{"formula": "Ga2MnSi", "sg": "Fm-3m", "xc": "PET-OMat-S (machine-learned potential)", "remark": "not the ground state; without LO-TO splitting", "highest optical phonon frequency at Γ [cm⁻¹]": 159}
{"formula": "CaCd2As2", "sg": "P-3m1", "case": "+1.5% biaxial strain in the (0001) plane", "xc": "DFT-PBE", "remark": "without LO-TO splitting", "highest optical phonon frequency at Γ [cm⁻¹]": 174}
{"formula": "lisitsynite (KBSi2O6)", "case": "at 1.5 gigapascals", "xc": "HSE03", "calculated minimum vertical band gap [eV]": 7.268}
{"formula": "TiMo2PtS8", "sg": "P3m1", "case": "+1% equibiaxial strain in (0001)", "xc": "GFN1-xTB (tight binding)", "remark": "doubtful: it relaxed to a cell whose proportions differ from the given one's by over 8%", "DOS near EF (about ±0.4 eV) [states/eV per atom]": 0.509, "E_strain [meV/atom]": 1.438, "half-trace of the in-plane stress tensor (compression negative) [GPa]": 1.384}
{"formula": "RuCoIr2Si8", "sg": "P2/m", "case": "+1.5% axial strain in the [010] direction", "xc": "vdW-DF-cx", "DOS near EF (about ±0.4 eV) [states/eV per atom]": 0.442}
{"formula": "Mo2S3Se", "sg": "P3m1", "case": "+3% uniaxial strain along [1-100], other dimensions held", "xc": "GW (G₀W₀@LDA)", "remark": "doubtful", "calculated bandgap energy [eV]": 1.05, "observed": "Mo2S3Se (alloy, P63/mmc): optical gap = 1.79 eV (1 layer, photoluminescence)"}
{"formula": "chalcopyrite CdSnP2", "case": "using the CdSnAs2 cell parameters", "xc": "DFT-PBEsol", "calculated bandgap energy [eV]": 0.00, "observed": "unstrained CdSnP2 (I-42d): band gap = 1.23 eV (77 K, direct, A transition, photoluminescence)"}
{"formula": "MgSn2ZnO4", "sg": "P4mm", "case": "using the CdSn2ZnO4 cell parameters", "xc": "PBE+D3(BJ)", "average nearest-neighbor distance [angstrom]": 2.079, "⟨dNN⟩ (Mg site, 4-fold coordination) [angstrom]": 2.013}
{"formula": "tetragonal CaWO4", "case": "-2% equibiaxial strain in (001)", "xc": "DFT-PBE", "a [angstrom]": 5.208, "c lattice constant [angstrom]": 11.71, "volumetric mass density [g cm⁻³]": 6.020, "average nearest-neighbor distance [angstrom]": 1.912, "shortest center-to-vertex distance in the Ca coordination polyhedron [angstrom]": 2.442, "maximum first-shell bond length around calcium [angstrom]": 2.485, "observed": "unstrained CaWO4 (scheelite, I41/a): a = 5.24, c = 11.38 Å, density = 6.06 g/cm³ (298 K)"}
{"formula": "Zr6CuZn", "sg": "Pm-3", "xc": "SevenNet-0 (machine-learned potential)", "average volume per atom [Å^3/atom]": 20.7}
{"formula": "ordered GaP0.25Sb0.75", "sg": "Amm2", "xc": "DFT-PBE", "formation energy [eV atom⁻¹]": -0.17}
{"formula": "TaWN2", "sg": "P4/mmm", "xc": "DFT-PBEsol", "formation energy [eV atom⁻¹]": -0.49}